First-principles data

MgGeNSb (space group P3m1) by PBEsol => C33 97.59 GPa, C44 8.42 GPa, isotropic Poisson ratio (VRH) 0.333
rhombohedral Li2HfWO6 (space group R3), +1.2% uniaxial strain along [0001] by PBE => theoretical smallest direct gap 3.106 eV
orthorhombic CdGeO2 (space group Pnma) by rev-vdW-DF2 => V/N 15 A^3/atom
monoclinic Sc5AlN6 (space group C2/m), -0.5% uniaxial strain along [100] by MACE-MPA-0 (machine-learned potential) => energy difference ΔE with respect to the unstrained lattice 0.310 meV/atom, axial stress under uniaxial loading (tensile positive) -1.808 GPa
hexagonal ReO3 (space group P6322), +3% biaxial strain in the (0001) plane by PBEsol => lattice parameter a 4.993 angstrom, unit cell dimension c 4.352 angstrom, mass per unit volume 8.278 g cm⁻³, average distance from each atom to its closest neighbor 1.901 angstrom, shortest Re–X distance (X in the first shell) 1.901 angstrom, longest Re bond length in the first coordination shell 1.901 angstrom; vs measured: unstrained ReO3 (P6322): a = 4.848, c = 4.48 Å; unstrained ReO3 (Pm-3m): density 7.43 g/cm³
monoclinic ordered Hf0.5Zr0.5O2 (space group Pc), at 5 GPa by PBEsol => theoretical smallest direct gap 4.003 eV
tetragonal Fe2Co2PtNi (space group P4mm) by EAM (force field) (remark: without LO-TO splitting) => ω_max(Γ) 293 cm-1
rhombohedral Pb3HgSe4 (space group R-3m) by LAK => harmonic average of the effective mass of holes over crystal directions 0.575 mₑ
BaPbHf2O6 (space group P4/mmm), -0.8% biaxial strain in the (001) plane by PBEsol => harmonic average of the effective mass of holes over crystal directions 0.537 mₑ, energy difference ΔE with respect to the unstrained lattice 2.469 meV/atom, average in-plane normal stress (+ tensile, − compressive) -3.344 GPa
rocksalt LuS (space group Fm-3m) by r2SCAN+D3(BJ) => N(E) within ~0.2 eV of EF 0.397 states/eV per atom, mean Fermi velocity ⟨vF⟩ 9.756 10⁵ m/s
cubic InTe (space group Fm-3m), at 6 GPa by PBE => V/N 28 A^3/atom; vs measured: InTe (Fm-3m) at ambient pressure: volume 29.22 Å³/atom (diffraction)
orthorhombic ordered Sc0.8Al0.2N (space group Immm) by SevenNet-0 (machine-learned potential) => min. optical phonon freq. at Γ (imag. as negative) -133.7 cm-1
hexagonal ordered W0.25Mo0.75Se2 (space group P-6m2) by rev-vdW-DF2 => V/N 21 A^3/atom
hexagonal InFeO3 (space group P63/mmc) by LDA => V/N 11 A^3/atom; vs measured: volume 11.67 Å³/atom (296 K, diffraction)
ZrSSe (space group P3m1) by MACE-MPA-0+D3(BJ) (machine-learned potential) => Voigt–Reuss–Hill shear modulus 22.56 GPa, Young's modulus E in the Hill approximation 55.79 GPa, C11 126.9 GPa, C12 22.86 GPa, C13 8.15 GPa, C33 39.23 GPa
hexagonal NbSbBr (space group P-6m2) by rev-vdW-DF2 => V/N 24 A^3/atom
WSSe, 2D sheet, -1.6% biaxial strain in its plane by r2SCAN (remark: without LO-TO splitting) => ω_max(Γ) 426 cm-1
In2Ga3Al3N8 (space group Pm) by PET-OMAD-S (machine-learned potential) => V/N 12 A^3/atom
monoclinic InTaAs2Cl2 (space group Pm), -0.8% biaxial strain in the (001) plane by optB88-vdW => V/N 26 A^3/atom
MgCdScGa3O8 (space group R3m) by MACE-MPA-0 (machine-learned potential) => Voigt–Reuss–Hill shear modulus 58.90 GPa, Young's modulus E in the Hill approximation 156.4 GPa, C11 244.8 GPa, C12 109.6 GPa, C13 94.22 GPa, C33 275.3 GPa
rhombohedral BiSb3Se3Te3 (space group R3m), -1.5% biaxial strain in the (001) plane by r2SCAN+D3(BJ) => energy difference ΔE with respect to the unstrained lattice 3.779 meV/atom, average in-plane normal stress (+ tensile, − compressive) -1.343 GPa
orthorhombic BaPbTi2O6 (space group Amm2), at 3 GPa by PBEsol => average electron effective mass 0.69 mₑ
orthorhombic ordered Zr0.25Ti0.75Si2 (space group Amm2) by r2SCAN => N(E) within ~0.4 eV of EF 0.263 states/eV per atom
CaF2-type PtGa2 by PBE => average distance from each atom to its closest neighbor 2.602 angstrom, lattice parameter a 6.009 angstrom, ⟨d⟩ from the Ga site to its 4 NNs 2.602 angstrom; vs measured: a = 5.92 Å (fluorite, 298 K)